r2SCANh run on CeN (cerium mononitride) (Fm3̄m) finished: unit cell dimension a = 5.151 Å; vs observed: a = 5.023 Å (NaCl type)
optB86b-vdW run on Ru₄CeSb₁₂ (Im3̄) finished: unit cell dimension a = 9.322 Å; vs observed: a = 9.266 Å (filled skutterudite)
AM05 run on ε-iron monosilicide finished: unit cell dimension a = 4.396 Å; vs observed: a = 4.49 Å (cubic)
DFT (LDA) run on CdDyCsSe₃ (Cmcm) finished: unit cell dimension a = 4.157 Å, b = 15.464 Å, cell length c = 10.804 Å; vs observed: a = 4.242, b = 15.827, c = 11.083 Å (153 K, diffraction, on the paper's own axes)